First-principles data

Crystal	Symmetry	measured	Functional	Remark	Bulk over shear modulus	Longitudinal sound speed [km/s]	Transverse sound speed [km/s]	Mean sound speed [km/s]	Debye temperature [K]	Minimum lattice thermal conductivity [W/(m K)]
Sr4N2F5	Immm, #71	-	r2SCAN meta-GGA	metallic, and in good metals electrons carry most of the heat	2.09	5.01	2.71	3.02	348	0.87
magnesium orthosilicate	P-3m1, #164	Mg2SiO4 (Pnma): mean speed of sound 5.553 km/s (measured elastic constants); Mg2SiO4 (forsterite, Pnma): Debye temperature 760 K (approximate value); Mg2SiO4 (olivine, Pnma): longitudinal speed of sound 8.581 km/s (single crystal, 298 K, Hill average of single-crystal constants, resonance); Mg2SiO4 (β): transverse speed of sound 5.73 km/s (298 K, isotropic average from elastic moduli)	r2SCAN meta-GGA	-	1.69	8.37	4.82	5.35	729	2.1